crystal & space group & system & experimental value & method & result \\
\hline
FeAsP & Pmn2$_1$ & at T = 600 K & - & DFT (r2SCAN) & lattice thermal conductivity (κ$_l$) along [100] 23 W/(m·K); b-axis lattice thermal conductivity 16 W/(m·K); lattice thermal conductivity along [001] 18 W/(m·K) \\
KNaGeO$_3$ & Pna2$_1$ & at T = 300 K & - & DFT (r2SCAN) & frequency at which the normalised accumulated lattice thermal conductivity reaches 50% 52 cm⁻¹; frequency at which the normalised accumulated lattice thermal conductivity reaches 90% 317 cm⁻¹ \\
SrPd$_3$O$_6$ & Cmmm & - & - & DFT (r2SCAN) & average second-order on-site IFC of Sr atoms 157 N/m; average second-order on-site IFC of Pd atoms 432 N/m; average second-order on-site IFC of O atoms 222 N/m \\
NaMgF3 & Pnma & - & formation enthalpy = -1716 kJ/mol (298 K) & DFT (r2SCAN) & enthalpy of formation -3.5 eV per atom \\